According to PET-MAD-S 1.6 (machine-learned potential), Ge₂Sb₂S₅ in Cm has a V/N of 25.0 Å3/atom. At the HSE06@PBE level, dilithium carbonate in P6₃/m shows a calculated minimum direct energy gap of 7.494 eV. In the lab, Li2CO3 (C2/c) shows an optical gap of 7.5 eV (roughly, between 7.1 and 7.6 eV by the onset's assumed shape, at 295 K, by reflection electron energy loss spectroscopy). According to PBE+U, CdCr₄Sb₃O₁₂ in Im3̄ has a lattice constant a of 7.753 Å. At the SevenNet-0 (machine-learned potential) level, LiNiP2O7 in C2 (+1.6% biaxial strain in the (100) plane, other dimensions held) shows a strain energy per atom of 2.623 meV atom⁻¹ and a mean in-plane normal stress in the tension-positive convention of 2.332 GPa. At the PBE level, AlScIn₂O₆ in P4/mmm shows an average DOS within approximately ±0.2 eV of the Fermi level of 0.358 states/eV per atom. According to PET-OMat-S (machine-learned potential), NbHf₃N₄ in C2/m (-1.2% biaxial strain in the (010) plane) has a strain energy per atom of 4.973 meV atom⁻¹ and a mean in-plane normal stress in the tension-positive convention of -5.870 GPa. According to GW (G₀W₀@PBEsol), Zr₂N₂O in I4/mmm has a calculated E_gap of 2.70 eV. At the MS2 level, CsCl-type ZnAu shows an average DOS within approximately ±0.4 eV of the Fermi level of 0.237 states/eV per atom. According to AM05, Al₂ZnSrAs in P3m1 has an average DOS within approximately ±0.2 eV of the Fermi level of 0.259 states/eV per atom. According to PBE, ZnK₆Se₄ in P6₃mc (-0.75% biaxial strain in the (0001) plane) has a CBM effective mass of 0.28 m0. According to LDA, η2-CuAl (+1.6% uniaxial strain along [100]) has an average DOS within approximately ±0.2 eV of the Fermi level of 0.203 states/eV per atom. According to PBEsol, Al₈Cu₂Ni₅Co in Cmmm has a V/N of 11.9 Å3/atom.